Within DFT (PBEsol), intermetallic FePt3 (space group P4/mmm) ((001) in-plane biaxial strain of +1%) is found to have an a-axis lattice constant of 3.905 Å, a unit-cell parameter c of 3.779 Å, a ρ of 18.48 g/cm3, an avg. NN distance rNN of 2.717 Å, a shortest Fe–X distance (X in the first shell) of 2.717 Å and a distance from iron to the furthest atom in its first coordination sphere of 2.761 Å. Experimentally, unstrained FePt3 (isoferroplatinum, Pm-3m) has a density of 18.42 g/cm³ (calculated from X-ray cell).
SnHfSrPbO6 (space group Pmmm) (12 GPa) was studied in DFT (PBE), where its a-axis lattice constant equals 4.062 Å, its lattice constant b equals 5.701 Å, its unit-cell parameter c equals 5.711 Å, its ρ equals 8.638 g/cm3, its avg. NN distance rNN equals 2.182 Å and its shortest O–X distance (X in the first shell) equals 2.008 Å.
W3MoSSe7 (space group P3m1) was studied in PBE+D3(BJ), where its a-axis lattice constant equals 3.261 Å, its unit-cell parameter c equals 25.38 Å, its ρ equals 8.756 g/cm3 and its avg. NN distance rNN equals 2.511 Å.
Within r2SCAN meta-GGA, HfLaNO2 (space group Pmma) (3 GPa) is found to have an a-axis lattice constant of 5.893 Å, a lattice constant b of 3.953 Å, a unit-cell parameter c of 5.916 Å, a ρ of 8.757 g/cm3, an avg. NN distance rNN of 2.140 Å and a shortest O–X distance (X in the first shell) of 2.024 Å.
Within DFT (PBEsol), Ta2Nb2VN5 (space group C2/m) (at 9 GPa) is found to have an a-axis lattice constant of 10.07 Å, a lattice constant b of 3.022 Å, a unit-cell parameter c of 7.459 Å, a ρ of 11.21 g/cm3, an avg. NN distance rNN of 2.109 Å and a shortest Ta–X distance (X in the first shell) of 2.093 Å.
Within r2SCAN meta-GGA, ordered Ta0.5Nb0.5N (space group C2/m) (-1.6% [100] uniaxial strain) is found to have an a-axis lattice constant of 10.17 Å, a lattice constant b of 3.126 Å, a unit-cell parameter c of 5.480 Å, a ρ of 11.64 g/cm3, an avg. NN distance rNN of 2.136 Å and a shortest N–X distance (X in the first shell) of 2.058 Å.
Within rev-vdW-DF2, Ge3Sn2C3 (space group P3m1) (6 GPa) is found to have an a-axis lattice constant of 2.941 Å, a unit-cell parameter c of 16.17 Å, a ρ of 6.734 g/cm3, an avg. NN distance rNN of 2.032 Å, a shortest Sn–X distance (X in the first shell) of 2.192 Å and a distance from tin to the furthest atom in its first coordination sphere of 2.941 Å.
BaSiN2 (space group Cmce) was studied in DFT (PBE), where its a-axis lattice constant equals 5.657 Å, its lattice constant b equals 11.59 Å, its unit-cell parameter c equals 7.652 Å, its ρ equals 5.120 g/cm3, its avg. NN distance rNN equals 2.019 Å and its shortest N–X distance (X in the first shell) equals 1.732 Å. When it is measured, a = 5.605, b = 11.361, c = 7.585 Å (150 K, diffraction, on the paper's own axes).
Within DFT (PBEsol), intermetallic Co3NiCu (space group R3m) (-0.8% [0001] uniaxial strain) is found to have an a-axis lattice constant of 2.458 Å, a unit-cell parameter c of 30.15 Å, a ρ of 9.443 g/cm3, an avg. NN distance rNN of 2.421 Å, a shortest Cu–X distance (X in the first shell) of 2.458 Å and a distance from copper to the furthest atom in its first coordination sphere of 2.514 Å.
A nanosheet of ordered W0.5Mo0.5O3 (+0.5% uniaxial strain along the shortest lattice vector) was studied in DFT (PBE), where its a-axis lattice constant equals 3.733 Å, its lattice constant b equals 3.845 Å, its avg. NN distance rNN equals 1.786 Å, its vertical height h between the lowest and highest atoms equals 6.434 Å, its shortest O–X distance (X in the first shell) equals 1.678 Å and its distance from oxygen to the furthest atom in its first coordination sphere equals 2.035 Å.
MoSnS2Se2 (space group P3m1) ((0001) in-plane biaxial strain of -0.8%) was studied in PBE+D3(BJ), where its a-axis lattice constant equals 3.405 Å.
Within DFT (PBEsol), WO3 (tungsten oxide) (space group P4/nmm) is found to have an a-axis lattice constant of 5.314 Å, a unit-cell parameter c of 3.938 Å and a ρ of 6.925 g/cm3. Measurements on it find a = 5.25, c = 3.915 Å (α (tetragonal), phase stable 720 to 900 C). Measurements on WO3 (monoclinic, P21/c) find a density of 7.2 g/cm³.
intermetallic FePt2Ni (space group P4/mmm) was studied in DFT (PBEsol), where its a-axis lattice constant equals 3.810 Å, its unit-cell parameter c equals 3.629 Å, its ρ equals 15.90 g/cm3, its avg. NN distance rNN equals 2.631 Å, its shortest Ni–X distance (X in the first shell) equals 2.631 Å and its distance from nickel to the furthest atom in its first coordination sphere equals 2.694 Å. In experiments on it, a = 3.871, c = 3.635 Å (ferronickelplatinum) and the density is 15.39 g/cm³ (ferronickelplatinum).
Li2CdMn3O8 (lithium cadmium manganese oxide) (space group R-3m) ((11-20) in-plane biaxial strain of -3%) was studied in DFT (PBE), where its a-axis lattice constant equals 5.687 Å, its unit-cell parameter c equals 16.07 Å, its ρ equals 4.539 g/cm3, its avg. NN distance rNN equals 1.906 Å, its shortest O–X distance (X in the first shell) equals 1.850 Å and its distance from oxygen to the furthest atom in its first coordination sphere equals 1.960 Å.
Within DFT (PBE), MoHfP2 (molybdenum hafnium phosphide) (space group P-3m1) (+3.6% [11-20] uniaxial strain) is found to have an a-axis lattice constant of 3.334 Å, a unit-cell parameter c of 6.671 Å, a ρ of 8.529 g/cm3, an avg. NN distance rNN of 2.523 Å, a shortest Mo–X distance (X in the first shell) of 2.490 Å and a distance from molybdenum to the furthest atom in its first coordination sphere of 2.505 Å.
PbCd3S4 (space group R3m) was studied in DFT (PBEsol), where its a-axis lattice constant equals 4.158 Å, its unit-cell parameter c equals 43.15 Å, its ρ equals 5.188 g/cm3 and its avg. NN distance rNN equals 2.559 Å.
intermetallic ScMn3Ga7 (space group C2) was studied in DFT (PBE), where its a-axis lattice constant equals 11.82 Å, its lattice constant b equals 8.269 Å, its unit-cell parameter c equals 7.731 Å and its angle between the a and c axes of the conventional cell equals 110.5 degrees.
Within DFT (PBEsol), InGaAl3P5 (space group Imm2) (+2.4% biaxial strain in the (010) plane) is found to have an a-axis lattice constant of 4.012 Å, a lattice constant b of 3.867 Å, a unit-cell parameter c of 28.40 Å, a ρ of 3.169 g/cm3, an avg. NN distance rNN of 2.404 Å and a shortest In–X distance (X in the first shell) of 2.531 Å.
Within r2SCAN meta-GGA, MnLaPO (space group P4/nmm) (4 GPa) is found to have an a-axis lattice constant of 4.005 Å, a unit-cell parameter c of 8.667 Å, a ρ of 5.753 g/cm3 and an avg. NN distance rNN of 2.383 Å. Measurements on MnLaPO (P4/nmm) at ambient pressure find a = 4.054, c = 8.834 Å (quoted from Nientiedt et al. 1997).
AgLiB2C2 (space group P-3m1) was studied in DFT (PBEsol), where its a-axis lattice constant equals 2.773 Å, its unit-cell parameter c equals 7.798 Å, its ρ equals 5.130 g/cm3 and its avg. NN distance rNN equals 1.903 Å.
Within PBE+D3(BJ), TiVCl6 (titanium vanadium chloride) (space group P-31m) (+1.6% [0001] uniaxial strain) is found to have an a-axis lattice constant of 6.123 Å, a unit-cell parameter c of 5.844 Å, a ρ of 2.727 g/cm3, an avg. NN distance rNN of 2.381 Å, a shortest Ti–X distance (X in the first shell) of 2.379 Å and a distance from titanium to the furthest atom in its first coordination sphere of 2.379 Å.
Ge2PbC3 (space group P3m1) was studied in r2SCAN meta-GGA, where its a-axis lattice constant equals 3.395 Å, its unit-cell parameter c equals 8.669 Å, its ρ equals 7.455 g/cm3, its avg. NN distance rNN equals 1.907 Å, its shortest Ge–X distance (X in the first shell) equals 2.056 Å and its distance from germanium to the furthest atom in its first coordination sphere equals 2.085 Å.
ordered Cd0.5Zn0.5O (space group P3m1) (-1% [0001] uniaxial strain) was studied in DFT (PBEsol), where its a-axis lattice constant equals 3.388 Å, its unit-cell parameter c equals 5.574 Å, its ρ equals 6.289 g/cm3, its avg. NN distance rNN equals 2.014 Å, its shortest Zn–X distance (X in the first shell) equals 1.936 Å and its distance from zinc to the furthest atom in its first coordination sphere equals 2.031 Å.
FePtNi6 (space group Pmm2) (+1.5% biaxial strain in the (001) plane) was studied in DFT (PBEsol), where its a-axis lattice constant equals 4.139 Å, its lattice constant b equals 5.109 Å, its unit-cell parameter c equals 4.288 Å, its ρ equals 11.04 g/cm3, its avg. NN distance rNN equals 2.472 Å and its shortest Fe–X distance (X in the first shell) equals 2.466 Å.